First-principles data

Cd₂Ge₂AsP₂Sb (space group C2) | PET-OMat-S (machine-learned potential) | lowest optical phonon at the zone centre (negative if imaginary): 46.11 cm⁻¹
GaSeF (space group R3m), at a pressure of 6 GPa | HSE06+D3 | lowest optical phonon at the zone centre (negative if imaginary): 122.5 cm⁻¹
Sr₂GeO₄ (space group I4/mmm) | MACE-MPA-0 (machine-learned potential) | volume: 13.4 Å³ per atom
In2B5P3As4 (space group R3m) | PET-OMAD-S (machine-learned potential) | formation energy: 0.09 eV per atom
ordered Hg₀.₅Zn₀.₅Te (space group I4̄2d), at a pressure of 3 GPa | HSE | volume: 30.1 Å³ per atom
PdAuAgCu (space group I-4m2) | HSE | computed band gap: 0.00 eV
Zn₂Cu₂SrBa (space group P3̄m1) | r²SCAN+SOC | volume: 24.9 Å³ per atom
NbScO₄ (space group Cmc2₁), (001) biaxial strain, ε = +2.4% | r²SCAN | computed band gap: 3.25 eV [experimental value: unstrained NbScO4 (monoclinic wolframite-type, P2/c): band gap 4.8 eV (powder, UV-vis diffuse reflectance)]
Rh₇Ta (space group Fm3̄m) | r²SCAN | formation energy: -0.29 eV per atom
WLiRbO₄ (space group I4̄) | r²SCAN+D3(BJ)-ATM | volume: 18.3 Å³ per atom
B₄P₂AsSb (space group P4̄m2) | TM | mean electron effective mass: 0.30 electron masses
NbSi (space group Cmcm), on the lattice of ZrSi | GGA-PBEsol | density of states within about 0.2 eV of the Fermi level: 0.644 states/eV per atom | mean Fermi velocity: 4.553 10⁵ m/s
CsK3S2 (space group P-4m2) | r²SCAN | formation energy: -1.23 eV per atom
Zn2GeSiSb3As (space group P1) | GGA-PBEsol | formation energy: 0.00 eV per atom
MnTi₃ (space group Immm), at a pressure of 6 GPa | HSE | volume: 14.5 Å³ per atom
BaLiOH (space group P4/nmm) | GGA-PBEsol | volume: 14.1 Å³ per atom
ilmenite-type TiSnO₃ (space group R3̄) | GGA-PBEsol | shear modulus (Hill average): 25.05 GPa | Young's modulus (Hill average): 61.48 GPa | elastic constant C11: 172.4 GPa | elastic constant C12: 55.46 GPa | elastic constant C13: 8.55 GPa
Al₄BAs₅ (space group R3m), constrained to the Al₄BP₅ lattice | GGA-PBEsol | computed band gap: 0.63 eV
Cs₂SeSO₅ (space group P1) | LDA | volume: 21.1 Å³ per atom
Cr₂HfN (space group P4/nmm), constrained to the HfV₂N lattice | r²SCAN (remark: without LO-TO splitting) | highest zone-center phonon frequency: 527 cm⁻¹
AuNa₂F (space group R3̄m) | WC | density of states within about 0.2 eV of the Fermi level: 0.178 states/eV per atom | mean Fermi velocity: 8.951 10⁵ m/s
Al₃P₂As (space group I4̄m2), (001) biaxial strain, ε = +0.5% | r²SCAN | volume: 21.4 Å³ per atom
AlTa₂C MAX phase | OFR2 | computed band gap: 0.00 eV [experimental value: band gap 0 eV (211 MAX phase, a metal, no gap)]
Cu₂GeSTe₂ (space group Imm2), +3% [001] uniaxial strain | vdW-DF-cx | density of states within about 0.2 eV of the Fermi level: 0.274 states/eV per atom